Formula	Space group	System	expt.	Theory	Remark	Result
Ni2VTe6	C2/m	at p = 6 GPa	-	BEEF-vdW	-	magnetic moment per atom 0.18 Bohr magnetons per atom
Mo4Ta2C3	C2/m	ordered C2/m structure with 39% unlike-atom pairs	-	DFT-PBEsol	-	ΔH_f -0.32 eV per atom
Cr3MoNbC2	Cm	+1% axial strain in the [001] direction	-	DFT (r2SCAN)	-	unit-cell parameter a 8.519 angstrom; unit-cell parameter b 2.913 angstrom; lattice constant c 6.702 angstrom; mass per unit volume 8.135 g/cm3; mean nearest-neighbour distance 2.125 angstrom; minimum distance from Cr to its nearest neighbors 2.029 angstrom
BaO2	I41/amd	-	-	PET-OMat-S (machine-learned potential)	doubtful: it relaxed to a cell whose proportions differ from the given one's by over 8%	relative energy E_rel (reference: I4/mmm structure) 800.9 meV per atom
Pt2Nb3Ta3	Pmm2	-	-	DFT (r2SCAN)	-	unit-cell parameter a 5.131 angstrom; unit-cell parameter b 5.202 angstrom; lattice constant c 5.171 angstrom; mass per unit volume 14.58 g/cm3; mean nearest-neighbour distance 2.645 angstrom
MoNb11	Immm	-	-	SOGGA11	doubtful: it relaxed to a cell whose proportions differ from the given one's by over 8%	mean atomic volume 17.5 Å³ per atom
CoMoZr4	I422	fixed Zr4FeCo cell	-	DFT-PBEsol	-	reflectance at 589 nm 64.19 %; index of refraction at 589 nm 3.602; extinction coefficient at 589 nm 4.365; index of refraction at 193 nm 1.168; extinction coefficient at 193 nm 2.614
chalcopyrite InAuS2	-	fixed AgInS2 cell	-	hybrid DFT (HSE06)	-	theoretical direct band gap 0.282 eV
C10H16O5	P1	at 2 GPa	-	HSE06+D3	-	unit-cell parameter a 5.665 angstrom; unit-cell parameter b 6.290 angstrom; lattice constant c 7.033 angstrom; mass per unit volume 1.584 g/cm3; mean nearest-neighbour distance 1.133 angstrom
IrTi	P4/mmm	-	-	AM05	-	mean density of states in a window of roughly ±0.2 eV centred on E_F 0.990 states/eV per atom; mean carrier speed at the Fermi energy 4.224 10⁵ m/s
CdPbSe2	Amm2	-	-	rev-vdW-DF2	-	ΔH_f -0.40 eV per atom
GaNiO3	P63/mmc	-	-	DFT (r2SCAN)	-	reflectance at 589 nm 28.01 %; index of refraction at 589 nm 2.110; extinction coefficient at 589 nm 1.432; index of refraction at 193 nm 1.316; extinction coefficient at 193 nm 0.822
GaIn2P3	Immm	-	-	DFT (r2SCAN)	-	ΔH_f -0.04 eV per atom
AsCu3	Pm-3m	-	AsCu3 (P-3c1): volume = 13.48 Å³/atom (diffraction)	SevenNet-l3i5 (machine-learned potential)	-	mean atomic volume 13.2 Å³ per atom
InTi2Ge	P4/mmm	-	-	vdW-DF-C09	doubtful: it includes the strain energy of another functional's geometry	ΔH_f -0.35 eV per atom
FeHf2N	P63/mmc	-	-	DFT-PBEsol	-	ΔH_f -0.93 eV per atom
Zr4TaC5	I4/m	-	-	DFT (r2SCAN)	-	elastic stiffness c33 522.4 GPa; elastic stiffness c44 183.4 GPa; Voigt-Reuss-Hill Poisson ratio ν_VRH 0.196; polycrystalline longitudinal sound velocity 7.973 km/s; isotropic aggregate V_S 4.901 km/s; θ_D from the mean sound velocity 691.9 K
Ir2MnTa	Pmmm	at p = 2 GPa	-	DFT-PBEsol	not the ground state	mean atomic volume 14.1 Å³ per atom
GaIn3AlN5	Imm2	-	-	DFT (r2SCAN)	-	effective mass of electrons 0.10 m_0
WHf2Si2Ge	Cmmm	-	-	hybrid DFT (HSE06)	-	mean density of states in a window of roughly ±0.2 eV centred on E_F 0.470 states/eV per atom
NbTa2SbO10	Pm	under biaxial strain of +1.5% in the (010) plane	-	rev-vdW-DF2	doubtful	m_h* (harmonic average over directions) 4.847 m_0
RbBrCl2	R-3m	-2% biaxial strain in the (0001) plane	-	PET-OMAD-S (machine-learned potential)	-	mean atomic volume 28.9 Å³ per atom
PSeCl	P21/m	-	-	rev-vdW-DF2	-	⟨d_NN⟩ (P site, 6-fold coordination) 2.603 angstrom
In5AuY3	P-62m	-	-	DFT-PBEsol	-	bulk modulus B_0 73 GPa
Zr2N2O	I4/mmm	+3% biaxial strain in the (100) plane	-	SCAN+rVV10	doubtful	m_h* (harmonic average over directions) 0.642 m_0
Pt4VS3Se7	P3m1	-	-	rev-vdW-DF2	-	ΔH_f -0.44 eV per atom
Ni2AgRu4	Imm2	-	-	DFT (r2SCAN)	-	ΔH_f 0.23 eV per atom
Co2CrSe4	C2/m	-	-	SevenNet-l3i5 (machine-learned potential)	without LO-TO splitting	highest phonon wavenumber at q = 0 (without LO–TO splitting) 260 1/cm
CdAg2GeTe4	I-42m	-	-	PET-OMAD-S (machine-learned potential)	-	mean atomic volume 31.4 Å³ per atom
Zn2In2As2SeS	Pm	-	-	hybrid DFT (HSE06)	-	theoretical direct band gap 0.973 eV; 50th-percentile optical transition energy 5.180 eV
titanium (Ti)	P6/mmm	-	-	OFR2	-	mean density of states in a window of roughly ±0.2 eV centred on E_F 0.893 states/eV per atom; mean carrier speed at the Fermi energy 2.105 10⁵ m/s
W2Si3Ge	Amm2	-1.2% axial strain in the [100] direction	-	DFT-PBEsol	-	mean density of states in a window of roughly ±0.2 eV centred on E_F 0.120 states/eV per atom; E_strain 2.935 meV per atom; uniaxial stress σ (positive in tension) -5.631 GPa